Al$_{5}$Ga$_{2}$Sb$_{7}$ (No. 160) by GGA-PBEsol → formation energy per atom -0.11 eV atom⁻¹
MgPb2Zn3Te6 (P3m1) by r²SCAN → formation energy per atom -0.51 eV atom⁻¹
Pt2NiZn (Pmmm), spins alternating (010) planes by GGA-PBEsol → atomic volume 13.4 Å³ per atom
CGd$_{2}$N$_{2}$O$_{2}$ (No. 164), +1.5% (0001) biaxial strain by PBEsol+U → calculated bandgap energy 3.59 eV
NaPdSb (No. 194) by MS1 (remark: doubtful: it includes the strain energy of another functional's geometry) → formation energy per atom -0.44 eV atom⁻¹
Cu$_{9}$Ni (No. 8) by MACE-MPA-0 (machine-learned potential) → atomic volume 11.9 Å³ per atom
Cu$_{10}$Ni$_{5}$Ti (No. 65) by EAM (force field) → lowest zone-centre optic mode frequency (negative when imaginary) 103.1 cm⁻¹
AsY$_{2}$ (No. 129) by PET-MAD-S 1.6 (machine-learned potential) → Hill-averaged shear modulus G$_{H}$ 43.82 GPa, polycrystalline Young's modulus (Hill) 106.9 GPa, stiffness matrix element C11 105.9 GPa, stiffness matrix element C12 41.77 GPa, stiffness matrix element C13 32.28 GPa, stiffness matrix element C33 153.9 GPa
Tl2Ag2SeS (Ima2) by r²SCAN → atomic volume 24.9 Å³ per atom
MgPbSSe (R3m), +2.4% uniaxial strain along [0001] by LDA → atomic volume 22.6 Å³ per atom
chalcopyrite zinc silicon phosphide, -2.4% (110) biaxial strain by PET-OMat-S (machine-learned potential) → strain energy E$_{s}$ 12.95 meV per atom, ⟨σ$_{∥}$⟩ (tension positive) -4.578 GPa
Zr3TiO8 (P-43m), +2.4% biaxial strain in the (001) plane by MN15-L → calculated minimum direct energy gap 4.239 eV
Ba$_{4}$BiO$_{6}$ (No. 167), -1.2% (10$\bar{1}$0) biaxial strain by HSE06 → calculated bandgap energy 0.00 eV
AuCu$_{9}$Sn$_{2}$ (No. 123) by GGA-PBEsol → K$_{0}$ 143 GPa
AlCoCu (No. 156) by LDA → net magnetization 0.46 μB per atom
AgCuPd$_{4}$ (No. 12), lattice fixed to that of Pd$_{4}$CuIn by GGA-PBEsol → density of states within about 0.2 eV of the Fermi energy 1.458 states/eV per atom
Eu$_{2}$H$_{3}$I (No. 164) by SevenNet-l3i5 (machine-learned potential) → K$_{0}$ 40 GPa
ZrNbSe4 (P2/m), -3% uniaxial strain along [001] by r2SCAN+rVV10 → atomic volume 23.2 Å³ per atom
Ti2MnIr2PdAl2 (P-4m2) by GGA-PBEsol → density of states within about 0.2 eV of the Fermi energy 0.316 states/eV per atom
C$_{12}$H$_{12}$S$_{4}$ (No. 14), pressurized to 1 GPa by r2SCAN+D3(BJ) → atomic volume 9.4 Å³ per atom; vs measured: C12H12S4 (P21/c) at ambient pressure: volume = 10.66 Å³/atom (296 K, diffraction)
Al$_{6}$CoCu$_{2}$Ir (No. 156) by PBEsol+DMFT → largest long-lived d-shell local moment in the paramagnetic state 0.057 μB, largest instantaneous d-shell magnetic moment 1.302 μB, quasiparticle mass enhancement 1.086
N$_{2}$PbTi$_{4}$Zn (No. 187), +0.8% (0001) biaxial strain by HSE06 → density of states within about 0.2 eV of the Fermi energy 0.462 states/eV per atom, strain energy E$_{s}$ 1.775 meV per atom, ⟨σ$_{∥}$⟩ (tension positive) 2.057 GPa
Mn2Hf2CSi2 (I4/mmm), no spin by GGA-PBEsol → atomic volume 13.3 Å³ per atom
CdSe$_{4}$TiZn (No. 82) by TPSS → orientationally averaged effective hole mass (harmonic average) 1.890 mₑ